DFT results

NbMo3S8 (Imm2) | PBE+rVV10L (remark: doubtful) | mean density of states in a window of roughly ±0.4 eV centred on EF: 0.241 states/eV per atom
ilmenite-type MnTiO3 | LAK | highest spin magnetic moment among all atomic sites: 4.475 μB; vs lab value: ordered moment 4.6 μB (for Mn, neutron diffraction)
W3MoS2Se6 (Pm) | PBE+D3(BJ) | lattice constant a: 5.622 Å | unit cell dimension b: 3.249 Å | unit-cell edge length c: 12.66 Å | calculated density: 8.515 g cm⁻³ | avg. NN distance rNN: 2.468 Å | lattice parameter β (conventional cell): 90.01 deg
Y3BAs4 (P3m1), external pressure of 8 GPa | PET-OMAD-S (machine-learned potential) | atomic volume: 24.5 Å3/atom
GaCu2 (I4/mmm) | DFT (PBEsol) (remark: without LO-TO splitting) | highest phonon wavenumber at q = 0 (without LO–TO splitting): 199 cm^-1
HfCo2 (Fd-3m), external pressure of 3 GPa | DFT (PBE) (remark: without LO-TO splitting) | highest phonon wavenumber at q = 0 (without LO–TO splitting): 327 cm^-1
Sr2ZrRuO6 (P4/mmm) | SevenNet-l3i5 (machine-learned potential) | atomic volume: 13.6 Å3/atom
AlB2-type WB2 (P6/mmm) | DFT (PBEsol) | lowest zone-center optical phonon frequency (negative if imaginary): 218.0 cm^-1
Pb2Si4C3Ge3 (P3m1) | LAK | mean density of states in a window of roughly ±0.4 eV centred on EF: 0.174 states/eV per atom
TaGeC2 (P3m1), P3m1 order with 25% unlike pairs | MACE-MPA-0 (machine-learned potential) | energy per atom referenced to the P63mc atomic arrangement: -51.84 meV atom⁻¹
Hf2TiVO8 (Cm), -0.75% uniaxial strain along [001] | DFT (r2SCAN) | longest O–neighbour distance in the first coordination sphere: 2.511 Å | average strain perpendicular to the loading direction: 0.242 %
LaB6 (Pm-3m) | DFT (LDA) | mean density of states in a window of roughly ±0.2 eV centred on EF: 0.130 states/eV per atom
ordered NiGe0.5Si0.5 (Pmn21), [001] axis strained uniaxially by -0.75% | DFT (PBEsol) | lattice constant a: 3.409 Å | unit cell dimension b: 5.235 Å | unit-cell edge length c: 5.572 Å | calculated density: 7.284 g cm⁻³ | avg. NN distance rNN: 2.294 Å | minimum distance from Ni to its nearest neighbors: 2.255 Å
InBN2 (Cm) | DFT (PBEsol) (remark: doubtful: it includes the strain energy of another functional's geometry) | ΔEf: -0.04 eV atom⁻¹
TiSiO4 (C2), (010) plane strained biaxially by +1% | DFT (PBEsol) (remark: doubtful) | harmonic average of the effective mass of holes over crystal directions: 1.989 m_e
CrI3 (R-3) | DFT (LDA) | highest spin magnetic moment among all atomic sites: 3.429 μB; vs lab value: ordered moment 3 μB (for Cr, 4 K, neutron powder diffraction)
SiC (Pmma) | DFT (LDA) | mean density of states in a window of roughly ±0.2 eV centred on EF: 0.229 states/eV per atom | average Fermi velocity: 7.465 10⁵ m/s
Sb2S3 (R-3m), (0001) plane strained biaxially by -0.5% | PBE+D3(BJ) (remark: doubtful: the gap is so narrow that the bands may be inverted) | CBM effective mass: 0.18 m_e
ordered InP0.5As0.5 (I-42d) | DFT (PBE) | lowest zone-center optical phonon frequency (negative if imaginary): 56.10 cm^-1
Pb4SnSeTe4 (Imm2) | DFT (PBE) | calculated direct band gap: 0.448 eV
wurtzite BAs (P63mc) | GFN1-xTB (tight binding) | atomic volume: 13.1 Å3/atom; vs lab value: BAs (F-43m): volume 13.63 Å³/atom (diffraction)
MnAl2Te4 (Fmm2) | MACE-MPA-0 (machine-learned potential) | atomic volume: 32.3 Å3/atom
Sr3Ru2O5Br2 (I4/mmm), (001) plane strained biaxially by -3% | DFT (PBE) | calculated bandgap energy: 0.00 eV
PdNi3Ge2Si2 (Pm), (001) plane strained biaxially by -0.5% | DFT (PBEsol) | longest Si–neighbour distance in the first coordination sphere: 2.717 Å | out-of-plane strain normal to (001): 0.493 %
YAu2Tl (Fm-3m), external pressure of 1.5 GPa | DFT (r2SCAN) | mean density of states in a window of roughly ±0.2 eV centred on EF: 0.414 states/eV per atom | average Fermi velocity: 9.025 10⁵ m/s
TaHfC2 (P63mc) | DFT (r2SCAN) (remark: doubtful) | mean density of states in a window of roughly ±0.2 eV centred on EF: 0.348 states/eV per atom
sphalerite-type CdSe | MACE-MPA-0 (machine-learned potential) | compression modulus: 39 GPa; vs lab value: CdSe (P63mc): bulk modulus 53 GPa
GaAlSbBi (P3m1) | WC (remark: without LO-TO splitting) | highest phonon wavenumber at q = 0 (without LO–TO splitting): 311 cm^-1
NbZn (P4/mmm) | DFT (PBEsol) | elastic Debye temperature θD: 385.1 K
ordered Hf0.5Zr0.5N (C2/m) | MACE-MPA-0 (machine-learned potential) | ΔEf: -1.79 eV atom⁻¹
Mn2SeTe (C222), -2% uniaxial strain along [001] | DFT (PBEsol) | longest Te–neighbour distance in the first coordination sphere: 2.646 Å | average strain perpendicular to the loading direction: 0.854 %
ordered Ge0.5Si0.5O2 (Cmmm) | DFT (PBE) | calculated bandgap energy: 2.39 eV